Q: What does DFT (r2SCAN) give for CuCd(SeO$_{3}$)$_{2}$ (space group P2$_{1}$/c)?
A: The a is 7.493 angstrom, the lattice parameter b is 10.506 angstrom, the unit cell dimension c is 7.286 angstrom and the lattice angle β is 93.81 deg.

Measurements on PbO2 (P42/mnm) find a = 4.946, c = 3.379 Å (rutile).
Task: estimate the BEEF-vdW result for beta-lead dioxide.
Answer: a 5.112 angstrom and unit cell dimension c 3.467 angstrom

Q: What does BEEF-vdW give for NaV$_{2}$O$_{4}$ (space group C2/c)?
A: The a is 11.853 angstrom, the lattice parameter b is 5.811 angstrom, the unit cell dimension c is 5.078 angstrom and the lattice angle β is 105.17 deg.

Experimentally, FeBO3 (R-3c) has a = 4.626, c = 14.496 Å (calcite structure).
Q: What does DFT-LDA give for calcite-type FeBO3 (space group R-3c)?
A: The a is 4.419 angstrom and the unit cell dimension c is 13.357 angstrom.

In experiments on KI (Fm-3m), a = 7.066 Å (fcc, 298 K).
Task: estimate the PBE+D3 result for potassium iodide (KI) (space group Fm$\bar{3}$m).
Answer: a 7.005 angstrom

Experimentally, BaI2 (Pnma) has a = 8.922, b = 5.304, c = 10.695 Å (quoted from Brackett et al., on the paper's own axes).
Q: What does HSEsol give for orthorhombic barium iodide (space group Pnma)?
A: The a is 8.781 angstrom, the lattice parameter b is 5.281 angstrom and the unit cell dimension c is 10.591 angstrom.

Measurements on SrIn2O4 (Pnma) find a = 9.809, b = 3.265, c = 11.449 Å (diffraction, on the paper's own axes).
Q: What does HSE06+D3 give for calcium ferrite-type strontium indate?
A: The a is 9.734 angstrom, the lattice parameter b is 3.243 angstrom and the unit cell dimension c is 11.417 angstrom.

As measured, Cs2CrO4 (Pnma) has a = 8.363, b = 6.226, c = 11.135 Å (diffraction, on the paper's own axes).
Q: What does PBE0 give for Cs2CrO4 (space group Pnma)?
A: The a is 8.513 angstrom, the lattice parameter b is 6.349 angstrom and the unit cell dimension c is 11.359 angstrom.

Experiment gives NbFe2 (P63/mmc) a = 4.845, c = 7.893 Å (C14).
Task: estimate the LAK result for hexagonal Laves phase NbFe$_{2}$.
Answer: a 4.994 angstrom and unit cell dimension c 8.187 angstrom

Measurements on BiSCl (Pnma) find a = 7.751, b = 3.995, c = 9.992 Å (diffraction, on the paper's own axes).
Q: What does revPBE+D3 give for demicheleite-(Cl) (bismuth sulfochloride) (space group Pnma)?
A: The a is 7.756 angstrom, the lattice parameter b is 3.986 angstrom and the unit cell dimension c is 9.549 angstrom.

In experiments on Pd3P2S8 (P-3m1), a = 6.836, c = 7.239 Å (trigonal, single crystal).
Task: estimate the LAK result for palladium thiophosphate (Pd$_{3}$P$_{2}$S$_{8}$) (space group P$\bar{3}$m1).
Answer: a 7.161 angstrom and unit cell dimension c 7.318 angstrom

When MnCl2 (R-3m) is measured, a = 3.709, c = 17.59 Å (CdCl2 type, 298 K).
Q: What does DFT (PBE) give for CdCl2-type manganese(II) chloride?
A: The a is 3.700 angstrom and the unit cell dimension c is 20.058 angstrom.